First-principles data

| Formula | Space group | Case | Theory | Remark | net magnetic moment μ [μB per atom] | measured |
|---|---|---|---|---|---|---|
| W2TaReS8 | P-6m2 | +2% uniaxial strain along [11-20], other dimensions held | PBE+D3(BJ) | - | 0.04 | - |
| VNb3Se6 | P6322, no. 182 | uniaxially strained by +2.25% along [1-100] | PBEsol | - | 0.20 | - |
| VMnP2Br2 | Pm, no. 6 | - | MS2 | - | 0.52 | - |
| Au3Co2Fe2 | I4mm, no. 107 | - | LDA | - | 1.30 | - |
| nickel (Ni) | - | - | PBE | - | 0.64 | saturation moment per atom 0.62 μB (experimental value quoted from the CRC Handbook) |
| Fe2LiNaF6 | Amm2, no. 38 | uniaxially strained by -2% along [001] | LDA | - | 0.80 | - |
| SnVTe4 | P3m1, no. 156 | ferromagnetic configuration | LDA | - | 0.24 | - |
| RuPbSr2O6 | P4/mmm, no. 123 | - | PBE | - | 0.25 | - |
| VHfSe4 | Cmmm, no. 65 | uniaxially strained by +1% along [100] | PBEsol | - | 0.17 | - |
| Cr4CdMgSe8 | F-43m, no. 216 | ferromagnetic configuration | PBEsol+U | - | 0.86 | - |
| CoMgGeO4 | Imma, no. 74 | +1% (010) biaxial strain, out-of-plane dimension fixed | HSE06 | - | 0.00 | - |
| CoNi3W8 | Pm-3m | - | AM05 | - | 0.18 | - |
| RbNiCl3 | P63/mmc | -3% biaxial strain in the (0001) plane | PBE | - | 0.40 | - |
| AlMn3 | Fm-3m, no. 225 | - | PBEsol | not the ground state | 0.60 | - |
| cesium manganese iodide (CsMnI3) | P63/mmc, no. 194 | (0001) in-plane biaxial strain of +3% | PBEsol | - | 0.00 | - |
| iron selenide (FeSe) | Cmme, no. 67 | (001) in-plane biaxial strain of +1.2% | LDA | - | 0.00 | - |